AgScBaSe$_{3}$ in P2$_{1}$/m, biaxially strained by -1.6% in the (001) plane | SCAN0 | calculated smallest direct gap: 2.470 eV
CFN in Imm2, at 2 gigapascals | r2SCAN+D3(BJ) (remark: doubtful) | calculated smallest direct gap: 6.463 eV
SnClI$_{3}$ in P6$_{3}$mc | r2SCAN | calculated smallest direct gap: 2.034 eV
ordered Cd$_{0.75}$Hg$_{0.25}$Se in R3m, with the lattice vectors of Cd$_{3}$HgS$_{4}$ | PBEsol | calculated smallest direct gap: 0.157 eV
CdSiO$_{3}$ in P2$_{1}$/c, +2% strain along the [010] axis, no transverse cell relaxation | HSEsol | calculated smallest direct gap: 4.285 eV [lab value: unstrained CdSiO3 (P21/c): band gap 5.1 eV (powder, 10 K, synchrotron UV-VUV luminescence excitation edge)]
Sr4SbAsBr2 in P21/m | HSEsol | calculated smallest direct gap: 1.456 eV
AgLi$_{2}$AsSeS$_{3}$ in Cm, biaxially strained by -1.2% in the (100) plane | HSE06 | calculated smallest direct gap: 2.797 eV | energy relative to the unstrained cell: 1.580 meV/atom | mean in-plane stress, positive in tension: -0.880 GPa
CdPb$_{6}$STe$_{6}$ in R3m, biaxially strained by +0.5% in the (0001) plane | r2SCAN | calculated smallest direct gap: 0.926 eV